Within r2SCAN-L, BaAgO2 [P4/mmm] is found to have an electronic density of states near the Fermi level (within about 0.4 eV) of 0.218 states/eV per atom. h-BN was studied in GFN1-xTB (tight binding), where its calculated E_g equals 4.03 eV. As measured, BN (P63/mmc) has a band gap of 5.9 eV (h-BN, approximate). titanium chromium nitride (TiCr3N4) [#221] was studied in AM05 (remark: not the ground state), where its calculated E_g equals 0.00 eV. In2Ga2As3Sb [Amm2] was studied in PET-MAD-S 1.6 (machine-learned potential) (remark: without LO-TO splitting), where its highest Γ-point phonon frequency equals 233 cm-1. Ag2ZnSnTe4 [I-42m] was studied in r2SCAN50, where its calculated E_g equals 2.46 eV. Within TASK, ordered Li3As0.5Sb0.5 [#187] is found to have a hole effective mass (harmonic mean over directions) of 0.479 m0. Ag2GeTe3 [Cmc21] (on the lattice of Ag2SiTe3) was studied in r2SCAN, where its mean NN distance equals 2.632 angstrom and its average distance from the Ge site to its 4 nearest neighbors equals 2.610 angstrom. Within BEEF-vdW, TiCu3 intermetallic [#221] is found to have an electronic density of states near the Fermi level (within about 0.2 eV) of 1.391 states/eV per atom, a Fermi-surface average of v_F of 2.436 10⁵ m/s, a spin polarization near the Fermi level of 37.15 % and a max. atomic spin moment m_s of 0.862 μ_B. TaZrMn4 intermetallic [#216] (with the lattice vectors of HfZrMn4) was studied in AM05, where its electronic density of states near the Fermi level (within about 0.2 eV) equals 1.271 states/eV per atom, its spin polarization near the Fermi level equals 24.33 % and its max. atomic spin moment m_s equals 0.850 μ_B. Within r2SCANh, In5P4Sb [Imm2] is found to have a calculated E_g of 0.74 eV. Within PBEsol+SOC, Mn2FePb [F-43m] (remark: not the ground state) is found to have an electronic density of states near the Fermi level (within about 0.2 eV) of 1.339 states/eV per atom, a max. atomic spin moment m_s of 3.392 μ_B and a maximum absolute m_orb over all atomic sites of 0.094 μ_B. Within PBEsol, palladium silver nitride (PdAgN2) [#194] is found to have a lowest q = 0 optical phonon frequency ν_opt (minus sign if imaginary) of 39.53 cm-1. Ti4RuPd [P4/mmm] (-2% biaxial strain in the (001) plane) was studied in r2SCAN, where its lowest q = 0 optical phonon frequency ν_opt (minus sign if imaginary) equals 104.8 cm-1. AgGaGeSe4 [#82] (uniaxial [100] strain of +1.2%) was studied in r2SCAN+D3(BJ)-ATM, where its strain energy equals 0.375 meV per atom and its uniaxial stress (tension positive) equals 0.403 GPa. tantalum phosphide (TaP) [#62] was studied in r2SCAN, where its electronic density of states near the Fermi level (within about 0.2 eV) equals 0.372 states/eV per atom. Nb2WMo [Fm-3m] was studied in SevenNet-0 (machine-learned potential), where its enthalpy of formation equals -0.19 eV atom⁻¹. TiZnIn2 intermetallic [#123] was studied in r2SCAN, where its ρ_ph(300 K) in the ab plane equals 10.68 μΩ-cm, its c-axis resistivity due to electron-phonon scattering at 300 K equals 9.846 μΩ-cm, its λ_ep equals 0.169 and its electron mean free path at 300 K equals 17.00 nm. SnSi2Ge3 [#119] (uniaxial [001] strain of -1%) was studied in PBEsol, where its volume per atom equals 23.4 Å³ per atom. ordered WGe0.5Si1.5 [#5] was studied in HSE06 (remark: doubtful: it includes the strain energy of another functional's geometry), where its enthalpy of formation equals -0.09 eV atom⁻¹. Within mTASK, La3SnO [Pm-3m] is found to have an electronic density of states near the Fermi level (within about 0.2 eV) of 0.849 states/eV per atom. Within mBEEF, Tl2PdHgI6 [C2/m] (remark: doubtful: it includes the strain energy of another functional's geometry) is found to have an enthalpy of formation of -0.58 eV atom⁻¹. Within MS2, Ta3Au intermetallic [#123] is found to have a volume per atom of 17.4 Å³ per atom. Measurements on Ta3Au (Pm-3n) find a volume of 17.78 Å³/atom (diffraction). Within HSE06, W2MoPd intermetallic [#123] is found to have a volume per atom of 15.4 Å³ per atom. Within r2SCAN, ordered PbSe0.6Te0.4 [#71] (P = 2 GPa) is found to have a longest Se–X distance (X = first-shell neighbor) of 3.141 angstrom and a volumetric strain of -3.859 %.